Computed values

compound & symmetry & case & method & result & measured \\
\hline
Cr2GeN & P63/mmc, hexagonal & - & r²SCAN+SOC & computed band gap 0.00 eV & - \\
CrFe5Al4 & P4/mmm, tetragonal & uniaxially strained by +1.5% along [001] & MACE-MPA-0 (machine-learned potential) & volume 11.7 Å³/atom & - \\
Ge2Si5C & P3m1, trigonal & - & DFT-HSE06 & density of states within about 0.2 eV of the Fermi level 0.037 states/eV per atom & - \\
In6GaAs2Sb5 & R3m & - & DFT-r2SCAN & volume 32.5 Å³/atom & - \\
Sc4PtNi2In & R-3m, rhombohedral & - & DFT-PBEsol & bulk modulus 113 GPa & - \\
Ag2CuAlSe4 & I-4, tetragonal & uniaxially strained by +3.6% along [001] & DFT-r2SCAN & mean transverse strain -1.519 % & - \\
Sc2Mn3Fe & P63/mmc, hexagonal & - & WC & magnetic moment 0.23 μB/atom & - \\
TiO2 & P63/mmc, hexagonal & - & MACE-MPA-0 (machine-learned potential) & volume 24.9 Å³/atom & TiO2 (P42/mnm): volume = 10.39 Å³/atom (300 K, diffraction) \\